{"compound": "trigonal InBP2", "space_group": "P3m1", "method": "DFT-PBEsol", "density of states within about 0.2 eV of the Fermi level [states/eV per atom]": 0.141, "shear modulus (Hill average) [GPa]": 42.90, "Young's modulus (Hill average) [GPa]": 110.7, "elastic constant C11 [GPa]": 123.2, "elastic constant C12 [GPa]": 52.86, "elastic constant C13 [GPa]": 54.96}
{"compound": "YVO4", "space_group": "I41/amd", "method": "PET-OMAD-S (machine-learned potential)", "bulk modulus [GPa]": 133, "measured": "bulk modulus 130 GPa (powder, high-pressure X-ray diffraction in nitrogen)"}
{"compound": "monoclinic Cd4Te3Se", "space_group": "Cm", "method": "DFT-PBEsol", "bulk modulus [GPa]": 43}
{"compound": "Pd", "system": "(001) biaxial strain, ε∥ = -3%, ε⊥ = 0", "method": "MEAM (force field)", "energy relative to the unstrained cell [meV/atom]": 38.21, "mean in-plane stress, positive in tension [GPa]": -15.17}
{"compound": "rock-salt MgSe", "space_group": "Fm-3m", "system": "+3.6% shear strain between [110] and [001]", "method": "PBE0@PBE", "calculated smallest direct gap [eV]": 4.048, "measured": "unstrained MgSe (zinc blende, F-43m): band gap 4.05 eV (300 K)"}
{"compound": "delafossite ScCuO2", "space_group": "R-3m", "method": "DFT-PBEsol", "remark": "without LO-TO splitting", "highest zone-center phonon [cm⁻¹]": 697}
{"compound": "wurtzite BAs", "method": "GW (G₀W₀@PBE)", "calculated band gap [eV]": 1.72, "measured": "BAs (cubic, F-43m): band gap 1.81 eV"}
{"compound": "Ti2CS MAX phase", "method": "DFT (LDA)", "volume [Å³ per atom]": 11.9, "measured": "volume 12.49 Å³/atom (diffraction)"}
{"compound": "tetragonal Rh2IrTa", "space_group": "P4/mmm", "method": "TPSS", "volume [Å³ per atom]": 14.7}
{"compound": "cubic InLiGe", "space_group": "F-43m", "system": "keeping the LiInSn lattice", "method": "DFT (LDA)", "density of states within about 0.2 eV of the Fermi level [states/eV per atom]": 0.098}
{"compound": "zinc blende SnGe", "system": "under biaxial strain of -3% in the (001) plane", "method": "revPBE", "density of states within about 0.2 eV of the Fermi level [states/eV per atom]": 0.027}
{"compound": "TiNbC", "space_group": "P3m1", "method": "PET-MAD-S 1.6 (machine-learned potential)", "remark": "doubtful: the cell is unstable against strain in DFT", "elastic constant C44 [GPa]": 20.39, "Poisson's ratio (Hill average)": 0.380, "longitudinal speed of sound in a polycrystal [km/s]": 5.993, "transverse speed of sound in a polycrystal [km/s]": 2.635, "elastic Debye temperature [K]": 370.9}